## α-elemental tin, at 1.5 GPa
r²SCAN+rVV10 results
volume: 34 A^3/atom
experiment: Sn (Fd-3m) at ambient pressure: volume 34.19 Å³/atom (diffraction)

## rutile GeO2 in P42/mnm, +2.4% biaxial strain in the (001) plane, other dimensions held
MACE-MPA-0 (machine-learned potential) results
frequency of the lowest Γ-point optical mode (negative values denote imaginary frequencies): 166.9 1/cm

## Ge7C in P3m1
DFT (LDA) results
Voigt–Reuss–Hill shear modulus: 58.21 GPa
Young's modulus (Voigt–Reuss–Hill average): 142.2 GPa
single-crystal elastic constant C11: 159.9 GPa
single-crystal elastic constant C12: 52.00 GPa
single-crystal elastic constant C13: 33.76 GPa
single-crystal elastic constant C33: 210.2 GPa

## niobium rhenium sulfide (NbReS4), freestanding sheet, +2.4% biaxial strain in its plane
SevenNet-0 (machine-learned potential) results
strain energy per atom: 12.80 meV/atom
average in-plane stress (tensile positive): 2.642 N/m

## Ti3Ta3Al2C4 in P-3m1
PET-OMat-S (machine-learned potential) results
single-crystal elastic constant C44: 134.1 GPa

## intermetallic AgCu2Sn in Amm2, No. 38
optB88-vdW results
volume: 16 A^3/atom

## tin titanium oxide (SnTi2O6) in C222, No. 21
DFT (LDA) results
conduction-band effective mass: 1.70 m_0

## VGe2As, freestanding sheet, -1% biaxial strain in its plane
r²SCAN+rVV10 results
workfunction: 4.6 eV

## CaZnAsI in P3m1, No. 156
PET-MAD-S 1.6+D3(BJ) (machine-learned potential) results
volume: 31 A^3/atom

## Na4BrCl3 in Pm-3m, No. 221, +4.5% biaxial strain in the (001) plane, other dimensions held
DFT (PBEsol) results
average nearest-neighbor distance ⟨d_NN⟩: 2.841 Å
min. Br–1NN distance: 2.841 Å
longest Br–X distance (X = first-shell neighbor): 2.969 Å

## hafnium titanium nitride (HfTiN2) in P-6m2, No. 187, -3% biaxial strain in the (11-20) plane, other dimensions held
MACE-MPA-0 (machine-learned potential) results
strain energy per atom: 42.54 meV/atom
direction-averaged in-plane stress σ_ip (positive for tension): -23.02 GPa

## Ge4SSe3 in Pm, No. 6, +1% biaxial strain in the (001) plane
GW (G₀W₀@PBE) results
theoretical band-gap energy: 1.3 eV
experiment: GeS0.25Se0.75 (alloy, Pnma): band gap 1.27 eV (nanostructure, diffuse reflectance)

## SnGeSe2 in Pmn21, +2.4% biaxial strain in the (010) plane
rev-vdW-DF2 results
strain energy per atom: 6.635 meV/atom
direction-averaged in-plane stress σ_ip (positive for tension): 1.706 GPa

## magnesium germanium nitride (MgGeN2) in P2_1/c, No. 14, +1% biaxial strain in the (010) plane
DFT (PBEsol) results
remark: doubtful
hole eff. mass (directional harmonic avg.): 0.956 m_0

## 8H-zinc(II) sulfide, -2% biaxial strain in the (0001) plane
HSE06@PBE results
theoretical direct band gap: 3.223 eV
experiment: unstrained ZnS (8H, P63mc): band gap 3.83 eV

## cesium strontium iodide (CsSrI3) in Pm-3m, No. 221
DFT (PBE) results
theoretical direct band gap: 3.847 eV